formula & space group & system & theory & computed E_gap [eV] & observed \\
\hline
HfGeO4 & P4/nbm & (100) surface, 12.7 Å film & DFT (LDA) & 3.58 & - \\
4H-PbI2 & P63mc & - & rev-vdW-DF2 & 2.14 & PbI2 (P63mc): band gap 2.54 eV (nanostructure, 6 nm, 4 K, band-edge exciton photoluminescence peak wavelength) \\
Fe2CoNiGe8 & Immm & - & DFT (r2SCAN) & 0.00 & - \\
PdAuBi4 & P21/c & - & hybrid DFT (HSE06) & 0.00 & - \\
RaCa2As2 & P-3m1 & (11-20) surface plane, 9.7 Å thick layer & HISS & 1.73 & - \\
GeO2 & Pnma & (100) surface, 9.7 Å film & DFT (r2SCAN) & 3.19 & bulk GeO2 (rutile, P42/mnm): band gap 4.6 eV (single crystal, spectroscopic ellipsometry) \\
ordered Mg0.25Zn0.75S & Cm & (010) surface plane, 3.8 Å thick layer & hybrid DFT (HSE06) & 4.31 & Mg0.25Zn0.75S (alloy, P63mc): band gap 3.95 eV (film, 300 K, optical transmission) \\
MnCo2Ni & P4/mmm & - & PBEsol+DMFT & 0.00 & - \\